Calculated properties

LaRhGe3 in I4mm was studied in r2SCAN meta-GGA, where its plasma energy equals 4.0 eV, its root mean square Fermi speed equals 0.62 ×10⁶ m/s, its states of both spins at Fermi level equals 0.33 per eV per atom, its electron phonon coupling lambda equals 0.37, its transport electron phonon coupling equals 0.36 and its phonon energy below which half of the transport coupling lies equals 14 meV. Experimentally, it has an electron–phonon coupling constant of 0.34 (body-centred tetragonal, non-centrosymmetric, single crystal, by McMillan's formula, specific heat with McMillan inversion).
B4TeO8 in C2/c (evaluated at temperature T = 300 K) was studied in r2SCAN meta-GGA, where its frequency below which heat is carried in 100 nm grains (50%) equals 176 cm-1 and its frequency below which heat is carried in 100 nm grains (90%) equals 433 cm-1.
TlSbP2S6 in P21 was studied in r2SCAN+rVV10, where its mean phonon frequency (Tl) equals 41 cm-1, its mean phonon frequency (Sb) equals 98 cm-1, its mean phonon frequency (P) equals 404 cm-1 and its mean phonon frequency (S) equals 232 cm-1.
Within HSE06 with spin–orbit coupling, p-type conduction in As2Se2S in C2/m is found to have a highest power factor over relaxation time (300 K) of 14 ×10¹⁰ W/(m K² s), a highest power factor over relaxation time (600 K) of 30 ×10¹⁰ W/(m K² s) and a highest power factor over relaxation time (900 K) of 37 ×10¹⁰ W/(m K² s).